TlBr, sheet
functional: r²SCAN
calculated smallest direct gap: 3.407 eV

Al2GaInO6 in R3, (10-10) in-plane biaxial strain of -1.2%
functional: PBEsol
mean atomic volume: 10 Å³/atom

AlIn4Sb5 in R3m
functional: SevenNet-l3i5 (machine-learned potential)
polycrystalline shear modulus in the Voigt-Reuss-Hill approximation: 13.06 GPa
polycrystalline Young's modulus (Hill): 35.18 GPa
elastic stiffness coefficient c11: 58.52 GPa
elastic stiffness coefficient c12: 30.27 GPa
elastic stiffness coefficient c13: 26.97 GPa
elastic stiffness coefficient c33: 59.82 GPa

rock-salt SrS in Fm-3m, +3.6% biaxial strain in the (110) plane
functional: PBE
mean atomic volume: 29 Å³/atom
observed: unstrained SrS (Fm-3m): volume = 27.27 Å³/atom (diffraction)

As4Ga5P in I-4m2
functional: MACE-MPA-0 (machine-learned potential)
remark: without LO-TO splitting
highest optical phonon frequency at Γ: 335 cm⁻¹

O2Sn in P6_222
functional: LDA
mean atomic volume: 22 Å³/atom
observed: O2Sn (P42/mnm): volume = 11.97 Å³/atom (diffraction)

Al5As2P3 in R3m
functional: PET-OMat-S (machine-learned potential)
mean atomic volume: 22 Å³/atom

SbBr4 in Cmmm
functional: PBE
remark: doubtful
DOS within ~0.4 eV of EF: 0.280 states/eV per atom

wurtzite BN, (0001) in-plane biaxial strain of -0.75%
functional: PBEsol
mean atomic volume: 6 Å³/atom
observed: unstrained BN (F-43m): volume = 5.91 Å³/atom (diffraction)

Cu2O10Se2Tl in C2/m, (001) in-plane biaxial strain of -1.5%
functional: PBEsol
remark: doubtful
out-of-plane strain ε⊥ for the (001) orientation: 1.657 %

gamma-Ge3N4 in Fd-3m
functional: PBEsol
remark: doubtful: it includes the strain energy of another functional's geometry
enthalpy of formation: -0.1 eV per atom
observed: Ge3N4 (phase not stated): formation enthalpy = -15.1 kcal/mol, or -0.0935 eV/atom (298 K)

Al3As2Sb in I-4m2
functional: PBE+D3(BJ)
mean atomic volume: 25 Å³/atom

GeMg2N4Sn in Pc, (001) in-plane biaxial strain of +2%
functional: PET-OMat-S (machine-learned potential)
mean atomic volume: 14 Å³/atom

CdTe4Y2 in Fd-3m, pressure: 1.5 GPa
functional: LDA
mean atomic volume: 32 Å³/atom

AlGe2O6Ta in Fm-3m, pressure: 6 GPa
functional: mBJ
calculated band gap: 2.9 eV

rock-salt BaS in Fm-3m, (001) in-plane biaxial strain of +1%
functional: r²SCAN
mh* (harmonic average over directions): 0.608 mₑ

BaF6Te in Fdd2, ε_[010] = -1%, uniaxial
functional: PBEsol
remark: doubtful
mh* (harmonic average over directions): 4.840 mₑ

AlAs2B in P-3m1
functional: r²SCAN+D3(BJ)
DOS within ~0.2 eV of EF: 0.332 states/eV per atom
average vF: 9.358 10⁵ m/s

CaF6Sr2 in Immm, pressure: 15 GPa
functional: PBEsol
longest F–neighbour distance in the first coordination sphere: 2.870 Å
volume change: -13.15 %

GeSSeSn, isolated sheet, +2% uniaxial strain along the shortest lattice vector, other dimensions fixed
functional: PBE
calculated band gap: 1.1 eV

Ga2AlAs2Sb in Imm2, +0.75% uniaxial strain along [100]
functional: PBEsol
strain energy Es: 0.411 meV atom⁻¹
uniaxial normal stress (compression negative): 0.732 GPa

CN3Ti4 in Pmmm
functional: LDA
DOS within ~0.2 eV of EF: 0.391 states/eV per atom

Cd8S5Se3 in P3m1
functional: PBE+D3(BJ)
electron effective mass m*: 0.09 mₑ

InN8Sc5Y2 in C222
functional: r²SCAN
unit-cell parameter a: 6.569 Å
unit-cell edge length b: 9.240 Å
c lattice constant: 6.572 Å
mass density: 5.241 g cm⁻³
⟨dNN⟩: 2.264 Å

ZnSn3S4 in R-3m, on the lattice of CdSn3S4
functional: PBE
calculated band gap: 0.0 eV

AsLu2O8P in I-4m2
functional: PBEsol
compression modulus: 157 GPa

Al2SSe in R3m, R3m configuration, 17% heteroatomic pairs
functional: PBE+D3(BJ)
E_rel (reference: R3m ordering, 33% unlike pairs): -0.025 meV atom⁻¹

PtNi2CuAl2 in P4mm
functional: r²SCAN
calculated band gap: 0.0 eV

CsCl-type FeTi
functional: PET-OMat-S (machine-learned potential)
remark: without LO-TO splitting
highest optical phonon frequency at Γ: 235 cm⁻¹

Cs3Ge4Li in Pnma
functional: HSE06
calculated smallest direct gap: 1.727 eV

HfPtS4 in P2/m, (100) in-plane biaxial strain of +0.75%
functional: HSE06@PBE
calculated band gap: 1.4 eV

AlAs2In5P4 in P3m1, biaxially strained by -3% in the (0001) plane, cell otherwise fixed
functional: r²SCAN
calculated smallest direct gap: 1.059 eV